{"formula": "Ge3C", "sg": "C2/m", "xc": "PET-OMat-S (machine-learned potential)", "shear modulus (Hill average) [GPa]": 62.06, "Young's modulus (Hill average) [GPa]": 151.9, "Poisson's ratio (Hill average)": 0.224, "longitudinal speed of sound in a polycrystal [km/s]": 5.626, "transverse speed of sound in a polycrystal [km/s]": 3.357, "elastic Debye temperature [K]": 427.5}
{"formula": "Na2MoO4", "sg": "Fd-3m", "case": "+0.75% biaxial strain in the (111) plane", "xc": "GGA-PBE", "remark": "without LO-TO splitting", "highest zone-center phonon frequency [cm⁻¹]": 867, "measured": "unstrained Na2MoO4 (cubic spinel, Fd-3m): highest zone-centre phonon 888 cm⁻¹ (powder, 300 K, Raman spectroscopy)"}
{"formula": "wurtzite ZnSe", "xc": "HSE06@PBE", "theoretical band gap [eV]": 2.40, "measured": "band gap 2.8 eV (wurtzite)"}
{"formula": "ZnGeN2", "sg": "P3m1", "xc": "GGA-PBEsol", "formation energy [eV per atom]": -0.13}
{"formula": "TlCu3HfSe4", "sg": "P-43m", "xc": "GGA-PBEsol", "hole mass (harmonic mean over directions) [m_e]": 0.750}
{"formula": "Na4Fe3ZnF12", "sg": "Im-3m", "xc": "r²SCAN", "largest spin moment on one atom [μB]": 3.700}
{"formula": "hcp Fe", "xc": "GGA-PBEsol", "density [g/cm³]": 9.448, "mean distance to the nearest neighbour [Å]": 2.379, "lattice constant a [Å]": 2.429, "lattice constant c [Å]": 3.843, "mean distance from the Fe site to its 12 nearest neighbours [Å]": 2.404, "measured": "Fe (Im-3m): density 7800 kg/m³ (purified)"}
{"formula": "ZnPb2SiO5", "sg": "P3m1", "xc": "rev-vdW-DF2", "density of states within about 0.2 eV of the Fermi level [states/eV per atom]": 0.118}
{"formula": "RuO4", "sg": "C2/c", "case": "+0.8% uniaxial strain along [001]", "xc": "PET-OMAD-S+D3(BJ) (machine-learned potential)", "volume [Å³ per atom]": 14.9}
{"formula": "MgSnSb2", "sg": "Ima2", "xc": "r²SCAN", "remark": "doubtful: it includes the strain energy of another functional's geometry", "formation energy [eV per atom]": -0.03}
{"formula": "Fe9Co5Ni2", "sg": "P4/mmm", "xc": "GGA-PBEsol", "density of states within about 0.4 eV of the Fermi level [states/eV per atom]": 0.942, "spin polarisation near the Fermi level [%]": -60.44, "largest spin moment on one atom [μB]": 2.696}
{"formula": "thortveitite-type In2Ge2O7", "sg": "C2/m", "xc": "GGA-PBEsol", "remark": "doubtful", "lowest optical phonon at the zone centre (negative if imaginary) [cm⁻¹]": -65.89}